DFT results

At the PBE+D3(BJ) level, monoclinic Bi4 S1 Se1 Te4 (space group #12) shows a cell length a of 19.90 angstrom, a b lattice parameter of 4.272 angstrom, a unit-cell parameter c of 7.398 angstrom, a mass per unit volume of 7.758 g/cc, a mean nearest-neighbor separation of 3.031 angstrom and a conventional unit cell angle β of 97.13 deg.
According to DFT-PBE, tetragonal Sn$_5$PbBa$_4$O$_{15}$ (space group P4/mmm) (+4.5% [100]/[001] shear strain) has an effective mass of electrons of 0.17 m0.
At the PET-MAD-S 1.6 (machine-learned potential) level, Ba2HfZrO6 (space group P4/mmm) (-2.4% biaxial strain in the (110) plane) shows an atomic volume of 14.2 Å³ per atom.
At the DFT-PBE level, orthorhombic AlIn$_5$As$_6$ (space group Immm) (lattice parameters set to In$_5$AlSb$_6$ values) shows a mean nearest-neighbor separation of 2.966 angstrom and an average first-shell bond length around the As site of 3.307 angstrom.
According to PET-MAD-S 1.6 (machine-learned potential), monoclinic SnPSe$_3$ (space group P2$_1$/c) (-2% [100] uniaxial strain) has a strain energy per atom of 1.563 meV atom⁻¹ and a uniaxial stress (+ tensile, − compressive) of -0.942 GPa.
At the DFT (LDA) level, monoclinic Ti$_3$ZrSi$_4$ (space group Pm) (remark: doubtful: it includes the strain energy of another functional's geometry) shows a ΔH$_f$ of -0.86 eV atom⁻¹.
At the rev-vdW-DF2 level, HfSnS3Se (space group Cm) (-1% biaxial strain in the (001) plane) (remark: doubtful) shows a DOS within ~0.2 eV of E$_F$ of 0.159 states/eV per atom.
At the DFT-PBEsol level, trigonal Fe$_5$Mn (space group P$\bar{3}$m1) (+1.5% (0001) biaxial strain) shows a theoretical bandgap energy of 0.00 eV.
According to SevenNet-0+D3(BJ) (machine-learned potential), Mo2Se3Te (space group P-6m2) (P3m1 order with 15% unlike pairs) has a ΔH$_f$ of -0.62 eV atom⁻¹.
At the DFT-PBE level, tetragonal TiVCN (space group P4/mmm) (+2% [001] uniaxial strain) shows a DOS within ~0.2 eV of E$_F$ of 0.546 states/eV per atom and a mean magnitude of the group velocity on the Fermi surface of 4.801 10⁵ m/s.
At the PET-MAD-S 1.6 (machine-learned potential) level, monoclinic RuTiCN (space group Cm) shows an atomic volume of 10.0 Å³ per atom.
According to WC, rhombohedral VLiF$_3$ (space group R$\bar{3}$) (-0.5% (0001) biaxial strain) has a theoretical lowest direct bandgap of 2.167 eV.
At the PET-OMat-S (machine-learned potential) level, orthorhombic Sn$_2$Hf$_4$SiGeO$_{16}$ (space group Pmmm) (-0.5% [010] uniaxial strain) shows a strain energy per atom of 0.303 meV atom⁻¹ and a uniaxial stress (+ tensile, − compressive) of -1.609 GPa.
At the DFT-r2SCAN level, orthorhombic cobalt monoboride (space group Cmcm) (+2.4% [100] uniaxial strain) shows an atomic volume of 7.7 Å³ per atom. As measured, unstrained CoB (Pnma) has a volume of 7.86 Å³/atom (diffraction).
According to SCAN, monoclinic In$_4$Te$_2$SeS (space group Pm) has a hole effective mass m$_h$* harmonically averaged over directions of 0.159 m0.
At the Stillinger-Weber (force field) level, tetragonal ZnCdSe$_2$ (space group P$\bar{4}$m2) shows an energy difference ΔE with respect to the P3m1 phase of -5.67 meV atom⁻¹.
According to DFT-PBEsol, AlNO4 (space group I-4) has a lowest ω$_{opt}$(Γ) (< 0 if imaginary) of 177.4 1/cm, a one-third of the trace of the high-frequency dielectric tensor of 2.742, a directionally averaged long-wavelength refractive index of 1.656 and an optical anisotropy Δn (n$_e$ − n$_o$) of -0.006.
At the PET-OMAD-S (machine-learned potential) level, trigonal Zn$_3$HgTe$_4$ (space group P3m1) shows a bulk modulus B of 46 GPa.
At the SevenNet-0 (machine-learned potential) level, tetragonal PbBa$_4$O$_5$ (space group I4/mmm) shows an atomic volume of 21.3 Å³ per atom.
At the DFT-PBEsol level, hexagonal tungsten mononitride (space group P6$_3$mc) (+2% [0001] uniaxial strain, lateral dimensions fixed) shows a DOS within ~0.4 eV of E$_F$ of 0.413 states/eV per atom, a strain energy per atom of 9.112 meV atom⁻¹ and a uniaxial stress (+ tensile, − compressive) of 14.78 GPa.
According to DFT-r2SCAN, cinnabar mercury(II) telluride (at 0.5 GPa) has a change in cell volume of -3.013 %.
At the DFT-r2SCAN level, cubic Laves phase yttrium dialuminide shows a cell length a of 7.849 angstrom, a mass per unit volume of 3.925 g/cc and a mean nearest-neighbor separation of 2.935 angstrom. Measurements on it find a = 7.86 Å (MgCu2 type (C15)) and a density of 3.933 g/cm³ (X-ray density).
At the DFT-PBEsol level, tetragonal NiCo$_2$FeSi$_8$ (space group P4/mmm) (at 4 GPa) shows an atomic volume of 12.4 Å³ per atom.
At the DFT-PBE level, orthorhombic V$_2$NbSi$_6$ (space group C222) shows an atomic volume of 13.5 Å³ per atom.